Calculated properties

Sc5NO5 (C2/m), (100) surface, 9.4 Å film / PBEsol / workfunction 2.19 eV
Ni2AuIn2 (P4/mbm), (101) surface, 12.0 Å film / r2SCAN+rVV10 / workfunction 4.46 eV
PdCu8, (100) film, about 12 Å thick ({110} on the underlying cubic axes), with Au for the outermost Cu / HSE06 (remark: doubtful) / workfunction 4.86 eV
Ir₅Pt(101) surface (No. 123), 10.6 Å film / r2SCAN / workfunction 5.09 eV
Mn₂AlO₆(10-10) surface (No. 162), 4.1 Å film / r2SCAN / workfunction 6.04 eV
TaRh2Zn (I4/mmm), (100) surface, 4.1 Å film / WC / workfunction 4.46 eV
SiTe (No. 164), isolated sheet, 4 layers / LDA (remark: doubtful) / workfunction 3.85 eV
WMoGe₂(11-20) surface (No. 187), 11.1 Å film / HSE06 / workfunction 4.53 eV
Hf₅NbIn₂(100) surface (No. 139), 8.7 Å film / HSE06 / workfunction 4.07 eV
Nb₂MoZn(110) surface (No. 123), 9.2 Å film / TASK / workfunction 4.36 eV
YPtP (P-6m2), (11-20) surface, 8.2 Å film / PBEsol / workfunction 4.02 eV
CaLaCo₄As₄(101) surface (No. 123), 14.8 Å film / vdW-DF2 / workfunction 4.70 eV
Ni₃Cu₂Al(0001) surface (No. 164), 18.5 Å film / r2SCAN+rVV10 / workfunction 5.03 eV
SrCu₂In₅(001) surface (No. 12), 4.0 Å film / HSE06 / workfunction 4.10 eV
La₂PtAl₆Si₄(10-11) surface (No. 166), 3.6 Å film / mBEEF / workfunction 4.23 eV
cubic TaC(001) surface, 8.9 Å film / LDA / workfunction 3.95 eV; vs observed: work function = 4.3 eV ((001) face, experiment quoted from Aizawa)
RuPdAs(110) surface (No. 216), 8.1 Å film / GAM / workfunction 4.49 eV
Sc4Pd2CuIn (R-3m), (10-10) surface, 4.1 Å film / HSE06 / workfunction 3.23 eV
AuAg₄In(100) surface (No. 65), 8.2 Å film / r2SCAN / workfunction 4.36 eV
Nb₂WMo(110) surface (No. 216), 4.5 Å film / LDA / workfunction 4.64 eV
Zr₂TaS₆, isolated sheet / PBEsol / workfunction 5.29 eV
Ta₂Rh₂In(101) surface (No. 139), 9.3 Å film / LDA / workfunction 4.14 eV
VTiSi₄(110) surface (No. 22), 8.1 Å film / rMS-RPBEl / workfunction 3.96 eV
Mn6CN2 (P-31m), (11-20) surface, 7.1 Å film / PBEsol / workfunction 3.84 eV
RhPtGe(110) surface (No. 216), 6.1 Å film / r2SCAN+SOC / workfunction 5.15 eV
BaRh₂In(10-10) surface (No. 166), 4.0 Å film / r2SCAN+SOC / workfunction 3.05 eV
ScZr₃In₃(0001) surface (No. 176), 12.2 Å film / r2SCAN / workfunction 3.91 eV
TiW₄(110) surface (No. 87), 10.0 Å film / r2SCAN+SOC / workfunction 4.11 eV
Sr₂Ni₃, thin film exposing the (110) face, about 9 Å thick / PBEsol / workfunction 2.89 eV
Sr₆Sb₃O₂, thin film exposing the (101) face, about 15 Å thick (on the ordered crystal's own axes) / vdW-DF2 (remark: doubtful) / workfunction 2.71 eV
Hf3Ti2In (Cmmm), (010) surface, 6.6 Å film / SOGGA / workfunction 3.95 eV
Fe₃PtNi₂(110) surface (No. 123), 3.6 Å film / r2SCAN / workfunction 4.72 eV